Computed values

At the PBE+D3 level, LaRhO3 (Pnma) shows an enthalpy of formation of -2.17 eV/atom.
According to revTPSS, cubic KTaO₃ (remark: without LO-TO splitting) has a highest phonon wavenumber at q = 0 (without LO–TO splitting) of 527 1/cm. When it is measured, the highest zone-centre phonon is 546 cm⁻¹ (single crystal, 300 K, hyper-Raman scattering).
At the revPBE+D3 level, orthoferrite TmFeO₃ shows a unit-cell parameter a of 5.596 Å, a lattice constant b of 7.560 Å and a unit-cell edge length c of 5.193 Å. As measured, TmFeO3 (Pnma) has a = 5.576, b = 7.584, c = 5.251 Å (diffraction, on the paper's own axes).
At the RPBE level, Cs₂HfF₆ (P3̄m1, No. 164) shows a highest vibrational frequency at Γ including longitudinal-transverse optical splitting of 539 1/cm.
According to vdW-DF3-opt2, rock salt YS has an effective isotropic shear modulus μ of 46.2 GPa, a polycrystalline Young's modulus E of 121 GPa, an aggregate Poisson's ratio of 0.305, a C11 of 255 GPa, a C12 of 26.8 GPa and a C13 of 26.8 GPa. Measurements on it find a shear modulus of 48.88 GPa (NaCl type, polycrystal), a Young's modulus of 125.5 GPa (single crystal, isotropic average of ultrasonic single-crystal elastic constants), a Poisson's ratio of 0.284 (single crystal, isotropic average of ultrasonic single-crystal elastic constants), a C11 of 250 GPa and a C12 of 20 GPa.
At the r2SCAN meta-GGA level, Tm₂S₃ (Ia3̄, No. 206) shows a unit-cell parameter a of 12.487 Å. Experimentally, it has a = 12.489 Å (diffraction).
According to r2SCAN+D4, Al₂W₃O₁₂ (Pbcn, No. 60) has a unit-cell parameter a of 12.521 Å, a lattice constant b of 9.050 Å and a unit-cell edge length c of 9.125 Å.
At the B3LYP level, orthorhombic CsPbBr₃ shows a C33 of 21.7 GPa, a C44 of 5.2 GPa and a C66 of 6.3 GPa.